With RPBE, we obtain for the Na2AgIn3(10-1) surface in Cm, no. 8 a ΔE_ads of undissociated N2 at the RPBE level of -0.07 eV.
Calculations on the (21-31) surface of PrNiZn in P-62m (no spin) with DFT (r2SCAN) yield a surface energy γ of 1.18 J/m2.
Calculations on KCu3S2 in C2/m, no. 12 with r²SCANh yield an average volume per atom of 17.9 Å³ per atom. When KCu3S2 (C2/m) is measured, the volume is 18.23 Å³/atom (diffraction).
With DFT (r2SCAN), we obtain for nickel monophosphide in Cmc21, no. 36 a net spin moment of 0.00 Bohr magnetons per atom.
With DFT (r2SCAN), we obtain for Zr6NiSb2 in P-62m a computed E_gap of 0.00 eV.
Calculations on TaWB2 in Amm2 with DFT (r2SCAN) yield a density ρ of 14.92 g cm⁻³, a decomposition energy ΔE_d (compound minus competing phases) of -7 meV/atom, a cohesive energy of the solid of 7.69 eV per atom and a Fermi-level density of states of 0.33 per eV per atom.
With G0W0@r²SCAN (with r²SCAN's spin-orbit coupling added), we obtain for K2SnO2 in P-1, no. 2 a computed minimum direct band gap (G0W0+SOC) of 3.21 eV and a computed offset of the smallest direct gap above the band gap in G0W0 with SOC of 0.00 eV.
With DFT (r2SCAN), we obtain for an interstitial S atom in Co9Ge4B2 in I-42m, no. 121 (remark: with the framework broken) a binding energy E_b of one inserted S atom of -1.75 eV.
With r²SCAN+rVV10, we obtain for ordered Mg0.4Cd0.2Zn0.4Te in I-4m2, no. 119 a net spin moment of 0.00 Bohr magnetons per atom.
With DFT (r2SCAN), we obtain for the Sm2Co15Ga2(11-23) surface in R-3m, no. 166 a surface energy γ of 1.92 J/m2.
Calculations on CuFeO3 in R-3, no. 148 with r²SCAN+U yield a modulus of rigidity (G) of 92 GPa and an E of 241 GPa.
With B3LYP, we obtain for Zn15Be16GeSe32 in I-4, no. 82 (spin-paired calculation) a density ρ of 4.64 g cm⁻³.